Compound & Space group & Case & Theory & Result & measured \\
\hline
ZrOS & P213 & - & LDA & lattice parameter a 5.637 Å; theoretical density 5.164 g/cm^3; average nearest-neighbour interatomic distance 2.228 Å; minimum interatomic distance 2.058 Å & a = 5.701 Å (single crystal, 295 K, single-crystal X-ray diffraction), density = 4.87 g/cm³ (cubic) \\
ordered Ge$_{1.5}$Si$_{1.5}$N$_{4}$ & #174 & antimony on the silicon site (Sb$_\text{Si}$), 1 in 6 & PBE & lattice parameter a 8.009 Å; lattice parameter c 3.088 Å; ⟨d$_{NN}$⟩ (dopant site, 4-fold coordination) 2.055 Å; volume change per atom 4.642 % & - \\
WMoC & R3m & - & PBE & lattice parameter a 2.982 Å; lattice parameter c 14.59 Å; theoretical density 12.94 g/cm^3; average nearest-neighbour interatomic distance 2.124 Å; minimum interatomic distance 2.122 Å & - \\
Lu2YN3 & Immm & - & PBE & lattice parameter a 3.401 Å; lattice constant b 4.813 Å; lattice parameter c 10.21 Å; theoretical density 9.559 g/cm^3; average nearest-neighbour interatomic distance 2.386 Å; minimum interatomic distance 2.377 Å & - \\
SiC & P3m1 & P substituting for Si (site 4 of 5), 5% P & PBE & lattice parameter a 3.092 Å; lattice parameter c 12.61 Å; ⟨d$_{NN}$⟩ (dopant site, 4-fold coordination) 1.841 Å; volume change per atom -0.566 % & - \\
VCoSi & #216 & - & PBE & lattice parameter a 5.428 Å & - \\
Si$_{3}$C & #156 & nitrogen on the carbon site (N$_\text{C}$) (site 1 of 3), 8.33% N & PBEsol & lattice parameter a 3.387 Å; lattice parameter c 17.87 Å; ⟨d$_{NN}$⟩ (dopant site, 4-fold coordination) 2.023 Å; volume change per atom 0.054 % & - \\
Ta$_{3}$MoCo$_{2}$ & #42 & - & PBE & lattice parameter a 4.922 Å; lattice constant b 8.690 Å; lattice parameter c 8.518 Å; theoretical density 13.79 g/cm^3; average nearest-neighbour interatomic distance 2.551 Å; minimum interatomic distance 2.461 Å & - \\
TlAlF4 & P4/mmm & - & r2SCAN & lattice parameter a 3.638 Å; lattice parameter c 6.315 Å; theoretical density 6.105 g/cm^3; average nearest-neighbour interatomic distance 1.980 Å; average distance from Al to its 6 nearest neighbors 1.804 Å & a = 3.61, c = 6.37 Å (KAlF4 type), density = 6.09 g/cm³ (tetragonal) \\
2H-WTe$_{2}$ & - & - & rev-vdW-DF2 & lattice parameter a 3.536 Å; lattice parameter c 14.11 Å & - \\
Y$_{3}$Sc$_{4}$InN$_{8}$ & #6 & - & PBE & lattice parameter a 5.778 Å; lattice constant b 3.321 Å; lattice parameter c 10.95 Å & - \\
ZrNi$_{4}$Zn & #216 & niobium on the zirconium site (Nb$_\text{Zr}$), 1 in 4 & PBEsol & lattice parameter a 6.660 Å; ⟨d$_{NN}$⟩ (dopant site, 16-fold coordination) 2.765 Å; volume change per atom -1.085 % & - \\
monoclinic NaOH & P21/m & F substituting for O, under +0.75% of biaxial strain in the (010) plane, 12.5% F & PBEsol & lattice parameter a 3.432 Å; lattice constant b 3.362 Å; lattice parameter c 5.697 Å; mean separation between the doped site and its nearest neighbour (NN) 1.525 Å; volume change per atom 0.000 % & - \\
Hf$_{3}$C$_{2}$N & #12 & tantalum on the hafnium site (Ta$_\text{Hf}$) (site 1 of 2), 1 in 15 & PBEsol & lattice parameter a 5.577 Å; lattice constant b 9.679 Å; lattice parameter c 3.227 Å; ⟨d$_{NN}$⟩ (dopant site, 6-fold coordination) 2.250 Å; volume change per atom -0.732 % & - \\
Ta$_{3}$Sn & #223 & - & PBEsol & lattice parameter a 5.263 Å; theoretical density 15.07 g/cm^3; average nearest-neighbour interatomic distance 2.709 Å; average distance from Sn to its 12 nearest neighbors 2.942 Å & a = 5.277 Å (A15, low state of order) \\
LiCoOSe & R3m & - & PBEsol & lattice parameter a 3.143 Å; lattice parameter c 17.31 Å; theoretical density 5.409 g/cm^3; average nearest-neighbour interatomic distance 2.077 Å; minimum interatomic distance 1.970 Å & - \\
ZrN & #194 & - & LDA & lattice parameter a 3.144 Å; lattice parameter c 5.407 Å; theoretical density 7.552 g/cm^3; average nearest-neighbour interatomic distance 2.263 Å; minimum interatomic distance 2.263 Å & ZrN (NaCl type, Fm-3m): density = 7.349 g/cm³ (X-ray density) \\
TaNb$_{2}$P$_{3}$ & #187 & vanadium on the niobium site, 1 in 8 & PBE & lattice parameter a 3.315 Å; lattice parameter c 9.969 Å; ⟨d$_{NN}$⟩ (dopant site, 6-fold coordination) 2.481 Å; volume change per atom -1.231 % & - \\
GeBi2Sb2Te7 & P3m1 & Zr substituting for Bi (site 2 of 2), 1 in 6 & rev-vdW-DF2 & lattice parameter a 4.362 Å; lattice parameter c 23.48 Å; ⟨d$_{NN}$⟩ (dopant site, 6-fold coordination) 2.954 Å; volume change per atom -0.248 % & - \\
ordered PbS$_{0.5}$Se$_{0.5}$ & #59 & - & PBE & lattice parameter a 4.321 Å; lattice constant b 6.125 Å; lattice parameter c 8.652 Å & - \\
cubic SrCl$_{2}$ & - & mercury on the strontium site (Hg$_\text{Sr}$), 1 in 16 & PBEsol & lattice parameter a 6.909 Å; ⟨d$_{NN}$⟩ (dopant site, 8-fold coordination) 2.952 Å; volume change per atom 0.059 % & - \\
Hg$_{3}$Zn$_{4}$Se$_{2}$Te$_{5}$ & #8 & gallium on the zinc site (Ga$_\text{Zn}$) (site 4 of 4), 1 in 12 & PBEsol & lattice parameter a 7.560 Å; lattice constant b 4.351 Å; lattice parameter c 25.12 Å; ⟨d$_{NN}$⟩ (dopant site, 4-fold coordination) 2.688 Å; volume change per atom 0.998 % & - \\
Ca$_{3}$PbF$_{8}$ & #65 & oxygen on the fluorine site (O$_\text{F}$) (next to 3 Ca, 6 F and 1 Pb), 1 in 16 & PBE & lattice parameter a 7.908 Å; lattice constant b 11.28 Å; lattice parameter c 3.989 Å; ⟨d$_{NN}$⟩ (dopant site, 10-fold coordination) 2.662 Å; volume change per atom -0.730 % & - \\
TaNbC2 & Pmm2 & O substituting for C (next to 2 Nb and 4 Ta), 1 in 16 & PBEsol & lattice parameter a 2.862 Å; lattice constant b 3.019 Å; lattice parameter c 5.232 Å; ⟨d$_{NN}$⟩ (dopant site, 6-fold coordination) 2.292 Å; volume change per atom -0.346 % & - \\
Ti2ZrCN2 & I4mm & B substituting for N (next to 2 Ti and 4 Zr), 1 in 10 & r2SCAN & lattice parameter a 3.134 Å; lattice parameter c 13.30 Å; ⟨d$_{NN}$⟩ (dopant site, 6-fold coordination) 2.250 Å; volume change per atom 1.359 % & - \\
W$_{3}$MoSe$_{7}$Te & #156 & - & rev-vdW-DF2 & lattice parameter a 3.331 Å; lattice parameter c 26.41 Å & - \\
HfSeS & P3m1 & Al substituting for Hf (site 1 of 2), 1 in 8 & r2SCAN+D3(BJ) & lattice parameter a 3.666 Å; lattice parameter c 12.01 Å; ⟨d$_{NN}$⟩ (dopant site, 6-fold coordination) 2.512 Å; volume change per atom -2.588 % & - \\
AuPdSn$_{2}$ & #164 & - & PBE & lattice parameter a 4.223 Å; lattice parameter c 5.703 Å; theoretical density 10.20 g/cm^3; average nearest-neighbour interatomic distance 2.800 Å; minimum interatomic distance 2.782 Å & - \\
ordered MoSe$_{0.5}$Te$_{1.5}$ & #156 & bismuth on the molybdenum site (Bi$_\text{Mo}$) (next to 6 Te), under -2.25% of biaxial strain in the (0001) plane, 1 in 8 & rev-vdW-DF2 & lattice parameter a 3.362 Å; lattice parameter c 14.90 Å; ⟨d$_{NN}$⟩ (dopant site, 6-fold coordination) 3.108 Å; volume change per atom 6.093 % & - \\
tetragonal Ta$_{5}$Si$_{3}$ & - & antimony on the silicon site (Sb$_\text{Si}$) (9-fold site), 8.33% Sb & PBEsol & lattice parameter a 6.551 Å; lattice parameter c 11.88 Å; ⟨d$_{NN}$⟩ (dopant site, 9-fold coordination) 2.698 Å; volume change per atom 1.912 % & - \\
Zr2N2O & P21/m & - & PBE & lattice parameter a 4.322 Å; lattice constant b 3.478 Å; lattice parameter c 8.751 Å & - \\
Al$_{3}$P$_{2}$As & #156 & selenium on the phosphorus site (Se$_\text{P}$) (site 4 of 4), 1 in 16 & PBE & lattice parameter a 3.955 Å; lattice parameter c 19.35 Å; ⟨d$_{NN}$⟩ (dopant site, 4-fold coordination) 2.552 Å; volume change per atom 0.588 % & - \\